| Formula | Space group | System | Theory | Result | experiment |
|---|---|---|---|---|---|
| orthorhombic TiW2NbSi4 | #25 | - | PET-OMat-S (machine-learned potential) | cell volume per atom 15.3 Å^3/atom | - |
| beta-silicon nitride | - | -0.8% biaxial strain parallel to (10-10) | GGA-PBEsol | lowest q = 0 optical phonon frequency ν_opt (minus sign if imaginary) 172.3 cm^-1; mean high-frequency relative permittivity 4.304 | unstrained Si3N4 (P63/m): electronic permittivity 4 |